Task: estimate the PET-OMat-S (machine-learned potential) result for BiRuV2O6 [R3, #146] (remark: not the ground state).
Answer: bulk modulus 156 GPa

Experiment gives SnI4 (Pa-3) a bulk modulus of 7.9 GPa (298 K, isothermal).
Q: What does PET-OMat-S+D3(BJ) (machine-learned potential) give for SnI4 [P-43m]?
A: The bulk modulus is 5 GPa.

Task: estimate the GGA-PBE result for InGaPSb [R3m, #160].
Answer: bulk modulus 51 GPa

Measurements on TaP (I41md) find a bulk modulus of 225 GPa (synchrotron XRD in a diamond anvil cell).
Q: What does PET-OMat-S (machine-learned potential) give for TaP [Fm-3m, #225]?
A: The bulk modulus is 180 GPa.

Task: estimate the LDA result for MgBe2As2 [P-3m1, #164] (at the lattice parameters of MgBe2P2).
Answer: bulk modulus 128 GPa

Task: estimate the LDA result for HfGe2SiO8 [C2/m, #12].
Answer: bulk modulus 256 GPa

Task: estimate the PET-OMat-S (machine-learned potential) result for P2WO8 [Pnnm].
Answer: bulk modulus 101 GPa

Task: estimate the MACE-MPA-0 (machine-learned potential) result for Ni9In3C [P4/mmm, #123].
Answer: bulk modulus 156 GPa

Q: What does PET-OMAD-S (machine-learned potential) give for Be4SeTe3 [P-4m2, #115]?
A: The bulk modulus is 63 GPa.

Task: estimate the rigid-ion Morse (force field) result for Sn3GeO8 [R-3, #148].
Answer: bulk modulus 244 GPa

Q: What does MACE-MPA-0 (machine-learned potential) give for RhNiAl2 [P4/mmm, #123]?
A: The bulk modulus is 182 GPa.

Q: What does MACE-MPA-0 (machine-learned potential) give for MgZnTe2 [R3m, #160]?
A: The bulk modulus is 40 GPa.

Q: What does MACE-MPA-0 (machine-learned potential) give for SnSiO4 [Cmmm]?
A: The bulk modulus is 227 GPa.

As measured, ZnS (phase not stated) has a bulk modulus of 76.9 GPa.
Q: What does SevenNet-l3i5+D3(BJ) (machine-learned potential) give for 6H-ZnS (initial space group P63mc, form 2)?
A: The bulk modulus is 76 GPa.

Task: estimate the PET-OMat-S (machine-learned potential) result for Li2Pt7Pd7 [Cm, #8].
Answer: bulk modulus 171 GPa

Task: estimate the GGA-PBEsol result for Mg3ZnSe4 [Pm-3m, #221].
Answer: bulk modulus 68 GPa

Task: estimate the EAM (force field) result for WMo3 [P2/m, #10].
Answer: bulk modulus 289 GPa

Experiment gives Fe (Im-3m) a bulk modulus of 170 GPa (isothermal).
Q: What does GGA-PBE give for ferrite (Fe)?
A: The bulk modulus is 197 GPa.

Experimentally, CdS (greenockite, P63mc) has a bulk modulus of 62.7 GPa (single crystal, 298 K, adiabatic).
Task: estimate the LDA result for cubic CdS [F-43m, #216].
Answer: bulk modulus 68 GPa

Q: What does SevenNet-0 (machine-learned potential) give for CoAuSn8 [C222, #21]?
A: The bulk modulus is 52 GPa.

Measurements on Mg2Sn (Fm-3m) find a bulk modulus of 41 GPa.
Q: What does GGA-PBEsol give for antifluorite Mg2Sn?
A: The bulk modulus is 45 GPa.

Q: What does MACE-MPA-0 (machine-learned potential) give for HfTaTiSi6 [P2, #3]?
A: The bulk modulus is 194 GPa.

Q: What does SevenNet-l3i5 (machine-learned potential) give for Hf2CrN3 [P-3m1, #164]?
A: The bulk modulus is 308 GPa.

Task: estimate the GGA-PBEsol result for C15 ScIr2 [Fd-3m].
Answer: bulk modulus 239 GPa